## manganese metal (space group Fm-3m), (111) facet, d$_{slab}$ = 14.0 Å
DFT-PBEsol results
remark: doubtful
surface energy σ: 2.91 J/m²

## BMg$_6$NZn$_2$ (space group P4/mmm), neutral boron-on-zinc antisite, 40-atom host supercell, chemical potentials taken from the elemental phases
BLYP results
remark: doubtful: it includes the strain energy of another functional's geometry
formation enthalpy: 1.39 eV

## In$_2$PSb (space group P3m1)
DFT-PBE results
DOS within ~0.4 eV of E$_F$: 0.066 states/eV per atom

## beryllium (space group P6$_3$/mmc), neutral vacancy, 72-atom host supercell, chemical potentials taken from the elemental phases
DFT-r2SCAN results
remark: doubtful
formation enthalpy: 0.96 eV
lab value: Be (hcp, P63/mmc): vacancy formation energy 0.86 eV

## FeB-type titanium monosilicide, (001) facet, d$_{slab}$ = 7.4 Å
PET-MAD-S 1.6 (machine-learned potential) results
surface energy σ: 2.56 J/m²

## AlCu$_2$InO$_4$ (space group R-3m), cadmium at the indium position, substituted fraction x = 1/4
DFT-PBE results
lattice parameter a: 3.108 Å
cell parameter along the c axis: 35.08 Å
doped-site bond distance d$_{avg}$, averaged over the 6 nearest neighbours: 2.239 Å
ΔV$_{atom}$/V$_{atom}$: 0.070 %

## La5Y3O8H8 (space group P-4m2)
DFT-PBE results
computed E$_{gap}$: 2.60 eV

## Mg2Cd2ZnHgTe6 (space group C2)
r2SCAN+D3(BJ)-ATM results
computed largest gap near E$_F$: 1.408 eV
computed energy separation between the highest filled and lowest empty states: 1.408 eV

## hcp cadmium metal, (10-10) facet, d$_{slab}$ = 15.2 Å
WC results
remark: doubtful
DOS within ~0.2 eV of E$_F$: 0.343 states/eV per atom

## Al2NP (space group P3m1), Ge substituting for P, 1 in 9
SCAN results
remark: doubtful: the moment doesn't fit the electron count, so bands are partly filled on this k-mesh
net spin magnetisation per cell: 0.630 μ_B
highest spin magnetic moment among all atomic sites: 0.135 μ_B

## CaMn2Ge2 (space group I4/mmm)
CHGNet 0.3.0 (machine-learned potential) results
V/N: 17.5 A^3/atom
lab value: volume 18.92 Å³/atom (diffraction)

## AsPSi$_2$ (space group Cm), atomically thin sheet, thickness 1 layer
HSE06@PBE results
remark: doubtful
CBM depth below vacuum: 3.57 eV

## AsIn$_2$Sb (space group Cm), (010) facet, d$_{slab}$ = 20.1 Å
DFT-r2SCAN results
computed E$_{gap}$: 0.65 eV
lab value: InAs0.50Sb0.50 (alloy, zinc blende, F-43m): band gap 0.11 eV (film, 5 K, magneto-infrared transmission)

## MgZnSe2 (space group P3m1), (11-20) surface, 4.1 Å film
PW91 results
remark: doubtful: it includes the strain energy of another functional's geometry
surface energy σ: 0.35 J/m²

## SSeW (space group P-3m1)
DFT-PBE results
remark: doubtful: it includes the strain energy of another functional's geometry
ΔE$_f$: -0.67 eV per atom

## spinel trihafnium tetranitride, neutral interstitial hafnium, 28-atom supercell
DFT-PBE results
computed energy separation between the highest filled and lowest empty states: 0.000 eV